Calculated properties

* Pd3InCu2 (P-3m1): PBEsol resistivity ρ at 300 K 7.2 μΩ-cm
* NaKTe (F-43m): r2SCAN effective mass of electrons 0.28 m_e
* Sn2AsS (R-3m): PBEsol D(E) averaged from about 0.2 eV below to about 0.2 eV above EF 0.525 states/eV per atom
* Ca2HgO3 (R-3m): SCAN+rVV10 calculated electronic band gap 2.64 eV
* TaSnS3Se (P3m1): rVV10 lowest zone-center optical phonon frequency (negative if imaginary) -65.67 cm-1
* W3Cr5 (P4/mmm): PET-OMat-S (machine-learned potential) elastic tensor component C44 98.29 GPa, isotropic Poisson ratio (VRH) 0.302, aggregate compressional wave velocity VP 5.684 km s⁻¹, transverse acoustic velocity vT in polycrystalline form 3.029 km s⁻¹, elastic-constant Debye temperature TD 424.7 K
* SrLa2SnO6 (R-3), -3% uniaxial strain along [11-20]: PET-OMat-S (machine-learned potential) strain-induced change in total energy 6.259 meV atom⁻¹, uniaxial stress (+ tensile, − compressive) -4.045 GPa
* LaYAgMg (P4mm): SCAN+rVV10 D(E) averaged from about 0.2 eV below to about 0.2 eV above EF 0.891 states/eV per atom, Fermi velocity averaged over the Fermi surface 2.884 10⁵ m/s
* Fe5SiAs (P4/mmm), -1% biaxial strain in the (001) plane: PBEsol a-axis lattice constant 3.667 angstrom, lattice parameter c 6.175 angstrom, density 7.645 g/cm3, average distance from each atom to its closest neighbor 2.383 angstrom, minimum first-shell distance around Si 2.429 angstrom, maximum distance from Si to its first-shell neighbors 2.593 angstrom
* PdNiP (P-62m), on the lattice of FeNiP: r2SCAN average distance from each atom to its closest neighbor 2.275 angstrom, ⟨dNN⟩ (Pd site, 11-fold coordination) 2.562 angstrom
* Mg4Nb2PdAu5 (I4/mmm): r2SCAN E_form -0.44 eV atom⁻¹
* K3CrMo2O6 (C2/m): vdW-DF-C09 (remark: not the ground state) D(E) averaged from about 0.4 eV below to about 0.4 eV above EF 0.222 states/eV per atom, spin polarization ratio near the Fermi energy 4.59 %, maximum local spin moment 2.519 μB
* BaLuTe2 (P4/mmm), on the lattice of BaLaTe2: HSE06 D(E) averaged from about 0.2 eV below to about 0.2 eV above EF 0.580 states/eV per atom, Fermi velocity averaged over the Fermi surface 5.705 10⁵ m/s
* cristobalite-type BAsO4, +2.4% biaxial strain in the (110) plane: PET-MAD-S 1.6 (machine-learned potential) average volume per atom 11.9 Å³/atom; vs observed: unstrained BAsO4 (I-4): volume 11.26 Å³/atom (diffraction)
* CdAl2SeTe3 (P1), -1.5% uniaxial strain along [010]: PET-OMat-S (machine-learned potential) strain-induced change in total energy 0.641 meV atom⁻¹, uniaxial stress (+ tensile, − compressive) -0.411 GPa
* Pt5Au (P4/mmm), +1.2% biaxial strain in the (001) plane: SevenNet-0 (machine-learned potential) lowest zone-center optical phonon frequency (negative if imaginary) 39.87 cm-1
* Si5C (P3m1), -0.8% biaxial strain in the (0001) plane: HSE06 (remark: without LO-TO splitting) maximum zone-center phonon frequency (no LO-TO splitting) 758 cm-1
* KRhSe2 (R-3m): r2SCAN direction-averaged hole mass mh (harmonic mean) 1.272 m_e
* RbKZnSn (P21/m), +2.4% biaxial strain in the (001) plane: r2SCAN+D3(BJ)-ATM strain-induced change in total energy 1.858 meV atom⁻¹, mean biaxial stress (tension positive) 0.333 GPa
* MgMn2O3 (C2/m): PET-OMat-S (machine-learned potential) (remark: doubtful) average volume per atom 10.9 Å³/atom
* AgRhCuSi (F-43m): PBEsol elastic tensor component C44 69.04 GPa, unscreened plasma energy averaged over polarisation directions 7.215 eV, directionally averaged resistivity–mean free path product 7.493 10⁻¹⁶ Ω m², isotropic Poisson ratio (VRH) 0.430
* InMnP (P4/nmm), on the lattice of MgMnP: PBEsol+DMFT largest paramagnetic-state d-shell local moment at long times 0.774 μB, largest instantaneous d-electron local moment 1.976 μB, m*/m_band 1.831
* MgVI3Br (C2/m): PET-OMat-S+D3(BJ) (machine-learned potential) G_Hill 11.82 GPa, Hill-averaged Young's modulus 29.55 GPa, highest phonon frequency at q = 0 for the cell used in the calculation 259.3 cm-1, ΔE_mix vs. P2/m MgVI4 and P2/m MgVBr4 6.813 meV atom⁻¹, isotropic Poisson ratio (VRH) 0.250
* Ru2Co2Ni (P2/m), -3% biaxial strain in the (001) plane: HSE06 calculated electronic band gap 0.00 eV
* 2H delafossite AuAlO2: r2SCAN E_form -2.13 eV atom⁻¹
* GeSi2N4 (Fd-3m): HSE06+BSE n(589 nm) with excitonic effects 2.335
* Ta2Ti3Ge (R-3m): MACE-MPA-0 (machine-learned potential) (remark: without LO-TO splitting) maximum zone-center phonon frequency (no LO-TO splitting) 289 cm-1
* Ta2V2WFe (P4mm): PBEsol elastic tensor component C13 160.3 GPa, elastic tensor component C33 355.6 GPa, elastic tensor component C44 64.68 GPa, maximum local spin moment 0.753 μB, isotropic Poisson ratio (VRH) 0.355, aggregate compressional wave velocity VP 4.930 km s⁻¹
* CsC2O2 (C2/m): PBEsol static dielectric constant ε0 6.6
* 1T-VTe2 (P-3m1): r2SCAN+D3(BJ) net magnetic moment μ 0.41 Bohr magnetons per atom
* Hf2ZrAl (P4/mmm): HSE06 D(E) averaged from about 0.2 eV below to about 0.2 eV above EF 0.638 states/eV per atom, Fermi velocity averaged over the Fermi surface 3.326 10⁵ m/s
* MoSbBi (I4/mmm), +0.5% biaxial strain in the (001) plane: rVV10 (remark: without LO-TO splitting) maximum zone-center phonon frequency (no LO-TO splitting) 228 cm-1